Computed values

## orthorhombic Zr2TiCo3Cu6 intermetallic (space group #69)
DFT (r2SCAN) results
atomic volume: 12.9 A^3/atom

## monoclinic Pb3CdSSe3 (space group #8)
MACE-MPA-0 (machine-learned potential) results
atomic volume: 27.7 A^3/atom

## monoclinic Au2CdGeSe3Te (space group #8)
hybrid DFT (HSE06) results
theoretical bandgap: 0.36 eV

## tetragonal zirconium titanium platinum phosphide (ZrTiPt10P2) (space group #139)
DFT-PBEsol results
electronic density of states near the Fermi level (within about 0.4 eV): 0.494 states/eV per atom

## rhombohedral Mo2CrMn3 intermetallic (space group #166)
TM results
electronic density of states near the Fermi level (within about 0.2 eV): 1.409 states/eV per atom

## cubic Ag2CuSn intermetallic (space group #225), at 4 GPa
rSCAN results
atomic volume: 16.8 A^3/atom

## hexagonal titanium molybdenum sulfide (TiMoS4) (space group #187), -1% biaxial strain in the (0001) plane
rev-vdW-DF2 results
atomic volume: 18.0 A^3/atom

## orthorhombic titanium cobalt germanide (TiCoGe) (space group #62)
DFT (r2SCAN) results
electronic density of states near the Fermi level (within about 0.4 eV): 0.708 states/eV per atom

## Pt5NiAu4 (space group P4/mmm)
PBEsol+SOC results
theoretical bandgap: 0.00 eV

## tetragonal platinum silver silicide (Pt5AgSi) (space group #123)
DFT (r2SCAN) results
atomic volume: 15.6 A^3/atom

## α-Ga2O3 (space group #167), +2.4% biaxial strain in the (10-10) plane, other dimensions held
DFT (r2SCAN) results
remark: doubtful
directionally averaged hole effective mass (harmonic mean): 1.300 m_0

## tetragonal HfPdCo intermetallic (space group #107)
PET-OMat-S (machine-learned potential) results
K0: 143 GPa

## tetragonal barium calcium bismuth fluoride (BaCaBiF) (space group #129)
PET-MAD-S 1.6 (machine-learned potential) results
atomic volume: 30.5 A^3/atom

## hexagonal lead sulfide (PbS) (space group #186), -1% biaxial strain in the (0001) plane
r2SCAN+rVV10 results
atomic volume: 29.3 A^3/atom
measured: unstrained PbS (Fm-3m): volume 26.15 Å³/atom (diffraction)

## Al3B4N6As (space group R3m), -0.8% biaxial strain in the (0001) plane
MS-PBEl results
atomic volume: 8.9 A^3/atom

## CuAl2-type FeGe2, +1% uniaxial strain along [100]
DFT (r2SCAN) results
atomic volume: 14.5 A^3/atom

## Zn2Ge3 (space group C2/m)
DFT (r2SCAN) results
atomic volume: 17.6 A^3/atom

## trigonal MoW2Se3Te3 (space group #156)
hybrid DFT (HSE06) results
electronic density of states near the Fermi level (within about 0.2 eV): 0.223 states/eV per atom

## hexagonal manganese nickel silicide (MnNiSi) (space group #194), at 3 GPa
HISS results
magnetic moment: 1.35 μ_B/atom
measured: MnNiSi (Pnma) at ambient pressure: saturation moment per atom 0.8733 μB (saturation magnetization)

## monoclinic MoAu4 intermetallic (space group #12)
MACE-MPA-0 (machine-learned potential) results
atomic volume: 17.4 A^3/atom

## AlGeS3 (space group P-31m)
HSE06+D3(BJ) results
theoretical bandgap: 2.48 eV

## triclinic Mg2As2O7 (space group #2)
DFT-PBEsol results
theoretical minimum vertical band gap: 3.177 eV

## cubic Ag6Bi2SC4O16 (space group #203)
MACE-MPA-0 (machine-learned potential) results
remark: without LO-TO splitting
maximum zone-center phonon frequency (no LO-TO splitting): 1351 cm⁻¹

## tetragonal TaAu2Cu intermetallic (space group #123)
hybrid DFT (HSE06) results
electronic density of states near the Fermi level (within about 0.2 eV): 0.362 states/eV per atom
⟨vF⟩: 9.161 10⁵ m/s